Simulation summary

With DFT (r2SCAN), we obtain for boron phosphate (space group Cc) a crystallographic density Dx of 2.72 g/cm^3, an energy relative to competing phases of 11 meV atom⁻¹ and an atomisation energy per atom of 5.96 eV atom⁻¹. Measurements on BPO4 (high-cristobalite type, I-4) find a density of 2.802 g/cm³ (X-ray density).

With hybrid DFT (HSE06), we obtain for TlCoF6 (space group Fm-3m) a computed band gap of 3.63 eV.

Calculations on monoclinic V6C5 (space group C2/m) with DFT (r2SCAN) yield a formation energy of -0.66 eV atom⁻¹.

With DFT (r2SCAN), we obtain for sodium niobate (space group Pna21) a formation energy of -2.74 eV atom⁻¹. Measurements on NaNbO3 (orthorhombic perovskite, Pbcm) find a formation enthalpy of -1299 kJ/mol, or -2.692 eV/atom (powder, 298 K, oxide melt solution calorimetry with thermochemical cycle).